First-principles data

## C10H16N2O3Se4 (C2/c, monoclinic)
HSE06+D3(BJ) results
remark: without LO-TO splitting
ω_max(Γ): 3382 cm^-1

## VCo2Ga (P4/mmm, tetragonal), P4/mmm order with 33% unlike pairs
DFT-PBEsol results
average volume per atom: 11.6 Å³ per atom
experiment: VCo2Ga (Fm-3m): volume 12.08 Å³/atom (diffraction)

## MnFe3S4 (P-42m), on the lattice of MnFe3Se4
AM05 results
density of states within about 0.2 eV of the Fermi energy: 0.932 states/eV per atom
spin polarisation in the vicinity of the Fermi level: -45.48 %
maximum spin magnetic moment on a single atom: 2.136 μ_B

## CrWN2 (Cm, monoclinic)
DFT-PBEsol results
density of states within about 0.4 eV of the Fermi energy: 0.455 states/eV per atom
maximum spin magnetic moment on a single atom: 2.268 μ_B

## Ir2Rh4Al3Sn3 (Pmmm)
HSE03+SOC results
density of states within about 0.4 eV of the Fermi energy: 0.304 states/eV per atom

## PbSn2Te3 (P-3m1, trigonal)
DFT-PBEsol results
formation energy from the elements: -0.32 eV atom⁻¹

## C20H17ClN2O4 (P1), at 4 GPa
MGGAC results
calculated smallest valence-to-conduction band gap at the same k-point: 3.566 eV

## Y4Pd2ZnGa (R-3m, rhombohedral), on the lattice of Y4Cu2ZnGa
PET-OMat-S (machine-learned potential) results
GH: 22.88 GPa
VRH Young's modulus: 62.52 GPa
elastic stiffness coefficient c11: 113.3 GPa
elastic stiffness coefficient c12: 62.88 GPa
elastic stiffness coefficient c13: 58.79 GPa
elastic stiffness coefficient c33: 112.8 GPa

## Zr5Ru4In (P4/mmm, tetragonal), -1.2% uniaxial strain along [100]
DFT-r2SCAN results
remark: doubtful
density of states within about 0.2 eV of the Fermi energy: 0.365 states/eV per atom

## SbICl6 (P-42_1m, tetragonal)
M08-SO results
calculated bandgap: 4.02 eV

## SrCuInS3 (Cmcm, orthorhombic), -1% uniaxial strain along [001]
MACE-MPA-0+D3(BJ) (machine-learned potential) results
average volume per atom: 20.1 Å³ per atom

## Mo2WPt6Cu3 (Cmmm), -1% biaxial strain in the (001) plane
DFT-r2SCAN results
density of states within about 0.4 eV of the Fermi energy: 0.531 states/eV per atom
strain energy: 3.156 meV/atom
average in-plane normal stress (+ tensile, − compressive): -3.605 GPa